At the r2SCAN+SOC level, Sc₄GaC₂Sb (112̄0) (P6̄m2, #187) (6.6 Å thick layer) (remark: doubtful: it includes the strain energy of another functional's geometry) shows a surface energy of 1.33 J/m².
At the PBEsol level, a (010) film of V2FePt3 (about 11 Å thick ({110} on the underlying tetragonal axes), with Pd for the outermost Pt) (remark: doubtful) shows an electron work function of 4.52 eV.
According to PBEsol, Ge₉C (Cm, #8) has a transverse elastic wave velocity in the polycrystal of 3.151 km/s and a Debye temperature derived from elastic moduli of 380.7 K.
According to vdW-DF3-opt2, ZrNi₅B₂ (100) (Immm, #71) (8.4 Å thick layer) (remark: doubtful: it includes the strain energy of another functional's geometry) has a surface energy of 2.73 J/m².
According to HSE06, Hg3Zn2Te5 (R3m) has a calculated smallest direct gap of 0.535 eV.
At the HSE06 level, VCr₇ (100) (I4/mmm, #139) (10.0 Å thick layer) (remark: doubtful: it includes the strain energy of another functional's geometry) shows a surface energy of 3.75 J/m².
At the PBEsol level, LuYO₄ (010) (Cm, #8) (9.1 Å thick layer) shows a surface energy of 1.45 J/m².
According to TASK, a Se_F center in K₃H₂F (Immm, #71) (1-in-5 replacement) has a net spin magnetic moment per cell of 1.004 Bohr magnetons and a max. atomic spin moment ms of 0.503 Bohr magnetons.
According to vdW-DF3-opt2, Zr₆VGa₂ (P6̄2m, #189) has a DOS near EF (about ±0.2 eV) of 1.027 states/eV per atom.
According to r2SCAN+D3(BJ)-ATM, a neutral V_O center (site 3 of 3) in Sr₃IrO₆ (P2₁/c, #14) (relative to the pure elements, supercell of 40 atoms) (remark: not the ground state; doubtful: it includes the strain energy of another functional's geometry) has a defect formation enthalpy ΔHf of 3.23 eV.
According to HSE06, CdInPSe (112̄0) (R3m, #160) (4.2 Å thick layer) has a surface energy of 0.39 J/m².
Experimentally, PdSi (Pnma) has a volume of 14.65 Å³/atom (diffraction). At the PET-OMat-S (machine-learned potential) level, MnP-type PdSi (Pnma) shows an average volume per atom of 15.1 Å^3/atom.